Calculated properties

crystal & space group & case & expt. & functional & remark & result \\
\hline
RuPtNiAl$_{3}$ & P4mm, No. 99 & - & - & DFT-PBE & - & formation enthalpy -0.8 eV/atom \\
MgZnSn$_{4}$O$_{10}$ & Amm2, No. 38 & biaxial ε$_{∥}$ = +2%, (001) plane & - & DFT-r2SCAN & - & electron effective mass 0.26 m0 \\
PbSrZr$_{2}$O$_{6}$ & P4/mmm, No. 123 & at 12 GPa & - & HSE06@PBE & - & computed minimum vertical band gap 4.666 eV \\
cubic hafnia & - & - & - & WC & doubtful: it includes the strain energy of another functional's geometry & relative energy vs. the P21/c polymorph 61.29 meV/atom \\
SnBi2Te4 & I-4m2 & - & - & DFT-PBE & - & atomic volume 36 A^3/atom \\
WC-type CrC & P-6m2 & -1% biaxial strain in the (0001) plane & - & DFT-PBE & - & lowest Γ-point phonon frequency excluding acoustic modes (imaginary reported as negative) 553.9 1/cm \\
rock-salt YN & Fm-3m & - & band gap = 1.5 eV & DFT-r2SCAN & - & computed electronic band gap 0.6 eV \\
CuIn$_{4}$AuSn$_{4}$ & C2, No. 5 & - & - & PET-OMat-S (machine-learned potential) & without LO-TO splitting & highest phonon wavenumber at q = 0 (without LO–TO splitting) 153 1/cm \\
thallium gallium telluride (TlGaTe$_{2}$) & I4/mcm, No. 140 & uniaxial strain ε = -1.5% along [001] & - & DFT-PBE & - & E$_{strain}$ 1.197 meV/atom; σ$_{uniaxial}$ (tensile > 0) -0.794 GPa \\
GeCuPF & P4/mmm & - & - & PET-MAD-S 1.6 (machine-learned potential) & - & atomic volume 15 A^3/atom \\
ordered Cd$_{0.5}$Zn$_{0.5}$S & F-43m, No. 216 & - & - & MACE-MPA-0 (machine-learned potential) & - & atomic volume 23 A^3/atom \\
Pt$_{3}$Ni$_{2}$Ge$_{2}$Si$_{3}$ & Cmmm, No. 65 & - & - & PET-OMat-S (machine-learned potential) & doubtful: it includes the strain energy of another functional's geometry & formation enthalpy -0.3 eV/atom \\
ordered Sn$_{0.5}$Ge$_{0.5}$O$_{2}$ & Cmmm, No. 65 & biaxial ε$_{∥}$ = +3%, (001) plane & - & DFT-PBEsol & - & d$_{max}$ from Sn to its first coordination shell 2.151 angstrom; lattice strain Δd/d$_{0}$ of the (001) planes -1.836 % \\
TiCo$_{6}$Ge$_{3}$Si$_{3}$ & P6mm, No. 183 & - & - & DFT-PBEsol & - & volumetric mass density 7.530 g/cc; mean nearest-neighbour distance 2.357 angstrom; lattice parameter along the a axis 4.881 angstrom; unit-cell parameter c 7.519 angstrom; mean distance d$_{avg}$ of the 20 nearest atoms from the Ti site 2.965 angstrom \\
cobalt(II) chloride (CoCl$_{2}$) & - & freestanding sheet & - & PW91 & - & electron affinity (EA) 6.1 eV \\
FeIr3 & Pm-3m & - & - & WC & not the ground state; doubtful & mean magnitude of the group velocity on the Fermi surface 2.813 10⁵ m/s \\
kyanite (Al2SiO5) & P-1 & - & volume = 9.17 Å³/atom (298 K, diffraction) & DFT-PBE & - & atomic volume 10 A^3/atom \\
Mo$_{3}$Ag & P2/m, No. 10 & uniaxial strain ∥ [100]: +3%, transverse dimensions constant & - & DFT (LDA) & - & mean nearest-neighbour distance 2.628 angstrom; shortest Mo nearest-neighbour distance 2.558 angstrom; d$_{max}$ from Mo to its first coordination shell 3.219 angstrom \\
GeSi$_{5}$C$_{6}$ & P3m1, No. 156 & - & - & DFT-PBEsol & - & atomic volume 11 A^3/atom \\
rock-salt TlCl & Fm-3m & - & TlCl (Pm-3m): electronic permittivity = 5.1 (square of refractive index); TlCl (cubic, Pm-3m): refractive index = 2.247 (at 589 nm) & DFT-PBEsol & - & mean electronic dielectric constant ε$_{∞}$ 4.687; orientationally averaged refractive index in the long-wavelength limit 2.165; Δn (n$_{e}$ − n$_{o}$) 0.000 \\
Lu$_{2}$Mn$_{5}$Ga$_{9}$ & I4/mmm, No. 139 & - & - & DFT-PBE & - & magnetization M 0.4 Bohr magnetons per atom \\
PbBe$_{4}$SSe$_{4}$ & Imm2, No. 44 & - & - & DFT-PBEsol & - & harmonic average of the effective mass of holes over crystal directions 0.414 m0 \\
α-molybdenum diboride & P6/mmm, No. 191 & biaxial ε$_{∥}$ = -3%, (0001) plane & unstrained MoB2 (hexagonal, P6/mmm): band gap = 0 eV (metallic, no gap) & DFT-r2SCAN & - & computed electronic band gap 0.0 eV \\
platinum ditelluride (PtTe$_{2}$) & - & freestanding sheet & - & DFT-PBE & without LO-TO splitting & highest phonon wavenumber at q = 0 (without LO–TO splitting) 175 1/cm \\
RbNaH$_{2}$O$_{2}$ & Pm, No. 6 & - & - & SevenNet-0 (machine-learned potential) & - & formation enthalpy -1.3 eV/atom \\
1T-PtSe2 & P-3m1 & - & volume = 20.18 Å³/atom (diffraction) & DFT (LDA) & - & atomic volume 19 A^3/atom \\
dipotassium sodium hexafluoroaluminate (K$_{2}$NaAlF$_{6}$) & Fm-3m, No. 225 & biaxial ε$_{∥}$ = +2%, (111) plane & - & DFT-PBEsol & - & electron effective mass 0.53 m0 \\
ordered PtGe$_{0.5}$Si$_{0.5}$ & Pmc2$_{1}$, No. 26 & - & - & DFT-PBEsol & - & atomic volume 16 A^3/atom \\
MoNb$_{2}$N$_{3}$ & P-3m1, No. 164 & - & - & DFT-PBE & - & atomic volume 11 A^3/atom \\
L12 Pt$_{3}$Mn & Pm-3m, No. 221 & - & volume = 14.83 Å³/atom (diffraction) & DFT-r2SCAN & - & atomic volume 15 A^3/atom \\
lutetium fluoride (LuF$_{3}$) & Pm-3m, No. 221 & - & LuF3 (Pnma): electronic permittivity = 2.453 (along c, 295 K, polarized infrared reflectance), refractive index = 1.525 (at 589 nm) & DFT-PBE & - & lowest Γ-point phonon frequency excluding acoustic modes (imaginary reported as negative) 110.4 1/cm; mean electronic dielectric constant ε$_{∞}$ 1.959; orientationally averaged refractive index in the long-wavelength limit 1.400; Δn (n$_{e}$ − n$_{o}$) 0.000 \\
aluminum niobate (AlNbO$_{4}$) & Pnc2, No. 30 & biaxial ε$_{∥}$ = -0.75%, (100) plane & - & DFT-PBEsol & - & lattice parameter along the a axis 4.850 angstrom; lattice parameter b 4.568 angstrom; unit-cell parameter c 5.408 angstrom; volumetric mass density 5.097 g/cc; mean nearest-neighbour distance 1.882 angstrom; shortest Al nearest-neighbour distance 1.845 angstrom \\